First-principles data

Formula, Symmetry, Case, Method, Remark, Result, measured
SnPb2SrTe4, P4/mmm, "neutral antisite Sn on the Te sublattice (Sn_Te) (next to 2 Pb and 4 Sn), 32-atom supercell", HSE06, -, computed maximum bandgap in the neighbourhood of the Fermi energy 0.536 eV; computed energy gap between occupied and unoccupied states 0.000 eV, -
Ga4In2P5As, P3m1, "Cd at the Ga position (Cd_Ga) (site 2 of 4), on 1 of 16 sublattice sites", sX-LDA, -, computed maximum bandgap in the neighbourhood of the Fermi energy 1.076 eV; computed energy gap between occupied and unoccupied states 0.000 eV, -
Mg3HgSe4, Pmn21, -, PBEsol, -, computed maximum bandgap in the neighbourhood of the Fermi energy 1.554 eV; computed energy gap between occupied and unoccupied states 1.554 eV, -
famatinite-type In0.25Ga0.75N, -, "neutral F at an interstitial site (F_i), 32-atom supercell", LDA, -, computed maximum bandgap in the neighbourhood of the Fermi energy 1.177 eV; computed energy gap between occupied and unoccupied states 0.000 eV, "In0.25Ga0.75N (alloy, P63mc): band gap = 2.55 eV (film, 105 nm, 295 K, optical transmission)"
CuK4CsO2Se, P4/mmm, "N at the O position (N_O), on 1 of 8 sublattice sites", HSE06, doubtful, computed maximum bandgap in the neighbourhood of the Fermi energy 1.689 eV, -
Al3In4P2As5, Cm, "Sn at the As position (Sn_As) (site 1 of 5), on 1 of 15 sublattice sites", r²SCAN+rVV10, -, computed maximum bandgap in the neighbourhood of the Fermi energy 0.789 eV; computed energy gap between occupied and unoccupied states 0.000 eV, -
angelellite (Fe4As2O11), -, "neutral Fe vacancy (V_Fe) (site 2 of 2), 34-atom supercell", HISS, not the ground state, computed maximum bandgap in the neighbourhood of the Fermi energy 1.602 eV; computed energy gap between occupied and unoccupied states 1.602 eV; total magnetic moment per cell 32 Bohr magnetons; max. atomic spin moment ms 4.224 Bohr magnetons, -
lanthanum sulfofluoride (LaSF), P-6m2, "O at the F position (O_F), on 1 of 18 sublattice sites", r2SCAN, -, computed maximum bandgap in the neighbourhood of the Fermi energy 2.041 eV; computed energy gap between occupied and unoccupied states 0.000 eV, "undoped LaSF (P4/nmm): band gap = 2.71 eV (powder, diffuse reflectance)"
C3S (Ca3SiO5), P6_3mc, "Cl at the O position (Cl_O) (site 3 of 3), on 1 of 20 sublattice sites", PBEsol, doubtful, computed maximum bandgap in the neighbourhood of the Fermi energy 1.308 eV, -
O1-NiO2, P-3m1, "Zn substituting for Ni, 5.56% Zn", RS-DDH, doubtful, computed maximum bandgap in the neighbourhood of the Fermi energy 0.981 eV, -
LiNbO3-type zinc metagermanate, R3c, "Ta at the Ge position (Ta_Ge), on 1 of 8 sublattice sites", r²SCAN+D3(BJ)-ATM, -, computed maximum bandgap in the neighbourhood of the Fermi energy 2.507 eV; computed energy gap between occupied and unoccupied states 0.000 eV, -
Cd5B3O9F, Cm, "neutral B vacancy (V_B) (site 2 of 2), 36-atom supercell", HSE06, doubtful, computed maximum bandgap in the neighbourhood of the Fermi energy 2.310 eV, -
Pb5Mg3S7Se, Cm, "neutral antisite Se on the Pb sublattice (Se_Pb) (site 2 of 5), 48-atom supercell", PBEsol, -, computed maximum bandgap in the neighbourhood of the Fermi energy 0.246 eV; computed energy gap between occupied and unoccupied states 0.246 eV, -
ordered YSc0.75In0.25N2, R3m, -, r²SCAN+rVV10, -, computed maximum bandgap in the neighbourhood of the Fermi energy 0.702 eV; computed energy gap between occupied and unoccupied states 0.702 eV, -
Y2Si2O7, P21/m, -, HISS, -, computed maximum bandgap in the neighbourhood of the Fermi energy 8.123 eV; computed energy gap between occupied and unoccupied states 8.123 eV, -
Mn2Ba2As2O, C2/m, -, HSE06, -, computed maximum bandgap in the neighbourhood of the Fermi energy 1.631 eV; computed energy gap between occupied and unoccupied states 1.631 eV; max. atomic spin moment ms 4.004 Bohr magnetons, -